First-principles data

SiGe2N4 in P21/m, monoclinic, (010) surface plane, 6.0 Å slab | DFT (PBEsol) | surface energy: 2.29 J/m²
InGa3Sb4 in R3m, rhombohedral, (11-20) surface plane, 6.7 Å slab | DFT (PBE) | electron affinity: 4.45 eV
hexagonal NbB2, Ta-for-Nb substitution (TaNb), doped at 1 in 8, biaxially strained by +1.2% in the (0001) plane | DFT-LDA (remark: doubtful: it includes the strain energy of another functional's geometry) | ΔE_sub: 0.22 eV
SnSi2 in Imma, orthorhombic, (110) surface plane, 5.8 Å thick hydrogen-passivated film | rev-vdW-DF2 | ionisation energy: 5.21 eV
ZrGeTe4 in Cmc21, orthorhombic | HSE06 hybrid DFT (remark: doubtful: the step to a band edge, which was taken from another method's bands, may not hold here) | calculated energy gap: 0.60 eV [experimental value: band gap = 0.5 eV (photoresponse onset)]
BaSrF2I2 in P21/m, monoclinic | DFT (PBE) (remark: doubtful) | hole effective mass mh* harmonically averaged over directions: 1.110 m0
MoWS4 in P-6m2, hexagonal, neutral O in an interstitial position (O_i), 24 atoms per supercell | PBE0@PBE | calculated widest gap in the density of states around EF: 1.968 eV | calculated energy separation between the highest filled and lowest empty states: 1.968 eV [experimental value: undoped MoWS4 (alloy, P63/mmc): band gap = 1.4 eV (photoluminescence at ambient conditions)]
Pd2GeSi in Pmn21, (100) surface, 7.0 Å film | DFT-LDA | workfunction: 4.84 eV
bridgmanite (MgSiO3), (001) surface plane, 9.5 Å slab | PBE+D3(BJ) | calculated smallest valence-to-conduction band gap at the same k-point: 3.650 eV [experimental value: bulk MgSiO3 (enstatite, Pbca): band gap = 8.8 eV (300 K, normal-incidence specular reflectance)]
CuAl3 in Pm-3m, (111) surface, 4.5 Å film | SevenNet-0 (machine-learned potential) | surface energy: 0.67 J/m²
MgZnO2 in P3m1, trigonal, neutral Zn vacancy (VZn) (site 1 of 3), 48 atoms per supercell | DFT (PBEsol) (remark: doubtful: the moment doesn't fit the electron count, so bands are partly filled on this k-mesh) | net spin magnetic moment per cell: 1.773 μB | largest local magnetic moment (spin contribution): 0.174 μB
Na2Au in I4/mcm, tetragonal, (100) surface plane, 11.1 Å slab | r²SCAN+SOC (remark: doubtful: it includes the strain energy of another functional's geometry) | surface energy: 0.42 J/m²
Sc4InN5 in C2/m, monoclinic | DFT (PBE) | V/N: 11.8 A^3/atom
FeB-type YPt in Pnma, (010) surface, 6.7 Å film | r²SCAN+rVV10 | electronic density of states near the Fermi level (within about 0.2 eV): 0.528 states/eV per atom
Sn2HfGeN4 in Cm, monoclinic, Al-for-Ge substitution (AlGe), 1 out of 4 | BLYP (remark: doubtful: it includes the strain energy of another functional's geometry) | ΔE_sub: -2.42 eV
rock-salt ZrC in Fm-3m, cubic, (001) surface plane, 18.7 Å slab | DFT (PBE) | electronic density of states near the Fermi level (within about 0.2 eV): 0.118 states/eV per atom